Calculated properties

AlCuAgTi [P4mm, No. 99]; DFT (PBEsol); electronic density of states near the Fermi level (within about 0.2 eV) 0.692 states/eV per atom; mean Fermi velocity ⟨vF⟩ 3.625 10⁵ m/s; arithmetic mean of the Voigt and Reuss shear moduli 52.12 GPa; polycrystalline Young's modulus (Hill) 137.9 GPa; C11 184.8 GPa; C12 87.47 GPa
rock-salt TiC [Fm-3m], at 3 GPa; DFT-LDA; electronic density of states near the Fermi level (within about 0.2 eV) 0.145 states/eV per atom
Ta [Im-3m, No. 229]; DFT (PBEsol); electronic density of states near the Fermi level (within about 0.2 eV) 1.305 states/eV per atom; mean Fermi velocity ⟨vF⟩ 6.122 10⁵ m/s; directionally averaged bare plasma frequency 9.100 eV; orientation-averaged ρλ product 4.132 10⁻¹⁶ Ω m²; vs lab value: plasma energy = 7.2 eV (295 K, Drude fit)
LuTl3 [Pm-3m]; DFT-LDA (remark: doubtful); electronic density of states near the Fermi level (within about 0.2 eV) 0.405 states/eV per atom; mean Fermi velocity ⟨vF⟩ 7.985 10⁵ m/s